Calculated properties

vdW-DF2 predicts that InGa3O6 (Cm) (remark: doubtful) has a hole effective mass m_h* harmonically averaged over directions of 2.646 m_e. PW91 gives GaGeSbSe4 (I-4m2) (at 1.5 GPa) a density of states within about 0.2 eV of the Fermi energy of 0.283 states/eV per atom. PBE gives Hg2Zn2S3Se (Pm) a mean atomic volume of 24.3 Å3/atom. PBE gives AuPd2FeGe2 (Pnma) a cell parameter a of 7.223 angstrom, a cell length b of 3.004 angstrom and a c of 17.03 angstrom. PBEsol predicts that Sc3InN4 (P4/mmm) (remark: without LO-TO splitting) has a maximum zone-center phonon frequency (no LO-TO splitting) of 614 cm⁻¹. rev-vdW-DF2 gives AgInClBr (Amm2) (-0.5% uniaxial strain along [100]) a mean atomic volume of 27.8 Å3/atom. LDA predicts that a sheet of NbS2Cl2 has an electron affinity χ of 4.25 eV. PBE predicts that orthorhombic TiPd martensite (+3% uniaxial strain along [010]) has a density of states within about 0.2 eV of the Fermi energy of 1.370 states/eV per atom, an average band velocity magnitude at E_F of 2.594 10⁵ m/s, an energy relative to the unstrained structure of 8.294 meV per atom and a σ (uniaxial, tension positive) of 4.996 GPa. PBE predicts that Ge3SiO8 (P2) (-1% biaxial strain in the (001) plane) has an energy relative to the unstrained structure of 2.768 meV per atom and an average in-plane stress (tensile positive) of -4.559 GPa. PBE predicts that YZnNi4 (Cmmm) (remark: doubtful: it includes the strain energy of another functional's geometry) has an E_form of -0.36 eV atom⁻¹. r2SCAN gives rosiaite-type PbSb2O6 (+2.4% biaxial strain in the (10-10) plane, other dimensions held) a softest optical mode frequency at q = 0 (negative if unstable) of 51.10 cm⁻¹, a ⟨ε_∞⟩ of 4.071 and a polarization-averaged long-wavelength refractive index of 2.018. In experiments on unstrained PbSb2O6 (P-31m), the refractive index is 2.092 (at 589 nm, in the basal plane, immersion in Cargille liquids). PBEsol gives WMoRu6 (P-6m2) (-2% biaxial strain in the (0001) plane) a cell parameter a of 5.332 angstrom, a c of 4.372 angstrom, a D_calc of 13.67 g/cm^3, a mean nearest-neighbor separation of 2.659 angstrom, a shortest Ru–neighbor distance in the first coordination shell of 2.652 angstrom and a maximum first-shell bond length around ruthenium of 2.680 angstrom. PBEsol predicts that an ultrathin sheet of NaF2 has a mean nearest-neighbor separation of 2.090 angstrom, a distance between the outermost atomic planes of 0.000 angstrom, a cell parameter a of 4.086 angstrom, a cell length b of 7.725 angstrom and a ⟨d_NN⟩ (Na site, 4-fold coordination) of 2.185 angstrom. PBE0@PBE predicts that LuAlSe3 (C2/m) has a calculated E_g (direct) of 2.929 eV. GFN1-xTB (tight binding) gives laitakarite (Bi4Se3) (R-3m) (+2% biaxial strain in the (11-20) plane) an energy relative to the unstrained structure of 7.718 meV per atom and an average in-plane stress (tensile positive) of 2.021 GPa. PBEsol predicts that Zn3S2Se (Cm) has an E_form of -0.75 eV atom⁻¹. PBE gives SbFeO3 (R3c) a cell parameter a of 5.669 angstrom, a c of 14.42 angstrom, a D_calc of 5.599 g/cm^3 and a mean nearest-neighbor separation of 1.953 angstrom. HSE03 predicts that RhPt3O8 (P2/m) has a magnetic moment of 0.08 Bohr magnetons per atom. LDA (VWN) predicts that Li2PbNBi (P4mm) has a density of states within about 0.2 eV of the Fermi energy of 0.112 states/eV per atom. PBE gives Mn3CoNi4 (Cmmm) (+1.6% biaxial strain in the (001) plane) a cell parameter a of 5.381 angstrom, a cell length b of 13.77 angstrom, a c of 2.630 angstrom, a D_calc of 7.814 g/cm^3, a mean nearest-neighbor separation of 2.528 angstrom and a shortest Co–neighbor distance in the first coordination shell of 2.512 angstrom. rev-vdW-DF2 predicts that CdSnO2 (P21/m) has a cell parameter a of 5.107 angstrom, a cell length b of 3.550 angstrom, a c of 7.791 angstrom, a D_calc of 6.296 g/cm^3, a mean nearest-neighbor separation of 2.140 angstrom and a lattice angle β of the conventional cell of 100.7 degrees. LDA gives MnFeTe2 (P-3m1) (remark: doubtful) a density of states within about 0.2 eV of the Fermi energy of 0.633 states/eV per atom and a spin polarization near the Fermi level of 3.00 %. PBE predicts that VNiSi (Pnma) has a cell parameter a of 5.985 angstrom, a cell length b of 3.534 angstrom and a c of 6.929 angstrom. As measured, it has a = 5.956 Å (powder, Guinier X-ray diffraction, on the paper's own axes). PBE+rVV10L predicts that Sr2TiN2Br2 (I4/mmm) (at 5 GPa) (remark: doubtful: the gap is so narrow that the bands may be crossed or inverted) has a calculated E_g (direct) of 0.369 eV.